Simulation summary

## Ga5Al2PAs6 [#160], neutral arsenic vacancy (site 1 of 6), supercell size: 42 atoms, reference: pure elements
PET-OMat-S (machine-learned potential) results
defect formation energy: 2.91 eV

## NbMo2S6 [#8]
LDA results
density of states within about 0.2 eV of the Fermi level: 0.362 states/eV per atom

## SrMgO2 [#62], (001) face, 10.8 Å thick layer
PBEsol results
electron affinity: 2.70 eV

## VSe2 [P-3m1], sheet, 1 layer
r2SCAN results
net moment: 0.33 μB/atom

## 2H-WSe2, antimony substituting for tungsten, 1/8 substitution
MACE-MPA-0+D3(BJ) (machine-learned potential) results
substitution energy: 3.07 eV

## KScBr4 [#65]
PBEsol results
calculated smallest direct gap: 2.249 eV

## W2Mo3, (100) film, about 13 Å thick ({211} on the underlying cubic axes), with Nb for the outermost Mo
PBE results
work function: 3.66 eV

## RuCoGeSi [P21], (001) surface, 9.4 Å film
PBEsol results
net moment: 0.21 μB/atom

## Sn2SSe3 [#6], nanosheet, 2-layer
PBE+D3(BJ) results
remark: doubtful
ionization energy: 5.89 eV

## D019 Ni3Sn, (0001) face, 10.5 Å thick layer
PBEsol results
surface energy: 1.67 J/m2

## ZrTiO4 [#31], (100) face, 5.8 Å thick layer
r2SCAN results
calculated smallest direct gap: 4.601 eV
experiment: bulk ZrTiO4 (alloy, Pbcn): band gap = 3.65 eV (diffuse reflectance at room temperature)

## YTiGe [#129], (100) face, 4.0 Å thick layer
PBEsol results
density of states within about 0.2 eV of the Fermi level: 1.795 states/eV per atom